formula  space group  case  measured  method  remark  result
monoclinic Sn₂Si₃CGe₄  No. 8  -  -  GGA-PBE  -  formation energy from the elements 0.3 eV/atom
orthorhombic Ti₂N₂O  No. 36  (010) surface plane, 6.0 Å film  -  WC  -  theoretical electronic band gap 2.3 eV
CsKPO3F  Pnma  -  -  SevenNet-0 (machine-learned potential)  -  v_t (polycrystal) 1.655 km s⁻¹; Debye temperature derived from elastic moduli 205.1 K
tetragonal BaH₂GeO₄  No. 122  -  -  MACE-MPA-0 (machine-learned potential)  -  cell volume per atom 13 Å³ per atom
Ag2F  P-3m1  O substituting for F, 1 in 9  -  WC  doubtful: it includes the strain energy of another functional's geometry  substitution energy 1.9 eV
trigonal ordered W₀.₅Mo₀.₅Te₂  No. 164  tantalum substitutional on molybdenum (TaMo), 1 in 6  -  rev-vdW-DF2  -  a-axis length 3.549 Å; lattice parameter c 28.06 Å; mean dopant-site bond length (CN = 6) 2.776 Å; relative change in mean atomic volume 0.356 %
ZrPI  -  neutral zirconium-on-iodine antisite (ZrI) in a sheet, 36-atom cell  -  PBE0@PBE  -  theoretical energy separation between the highest filled and lowest empty states 1.269 eV; total spin magnetic moment of the cell 1 μB; largest on-site spin moment 0.240 μB
cubic CoSe2  Pa-3  (001) surface, 5.8 Å film  -  GGA-PBEsol  -  magnetic moment 0.3 μB/atom
α-cristobalite GeO2  P41212  (100) surface, 5.0 Å film  -  GGA-PBEsol  -  electron affinity 4.9 eV
defect chalcopyrite mercury gallium selenide  No. 82  antimony substitutional on selenium (SbSe), 1 in 20  -  r²SCAN  -  total spin magnetic moment of the cell 1 μB; largest on-site spin moment 0.241 μB
2H-tantalum diselenide  -  neutral selenium vacancy defect (VSe), 24-atom cell  -  PBE+D3(BJ)  doubtful  density of states within about 0.4 eV of the Fermi energy 0.502 states/eV per atom
rhombohedral Sb₂SeTe₂  No. 160  isolated sheet, 2 layers  bulk Sb2SeTe2 (R-3m): band gap = 0.34 eV (296 K, optical transmission)  HSE06@PBE  -  theoretical electronic band gap 0.6 eV
BAs  P3m1  sheet, 2 layers  -  LDA  doubtful  ionization energy 5.0 eV
trigonal ordered Mg₀.₂₅Zn₀.₇₅O  No. 156  neutral lithium at an interstitial site (Liᵢ), 32-atom cell, from the pure elements  -  GGA-PBEsol  -  formation energy E_f 0.2 eV
Ga3AlAs4  P3m1  (11-20) surface, 10.0 Å film  -  TPSS  -  ionization energy 5.2 eV
NiZnSb  F-43m  (110) surface, 4.1 Å film  -  GGA-PBE  doubtful: it includes the strain energy of another functional's geometry  γ_surf 1.0 J/m2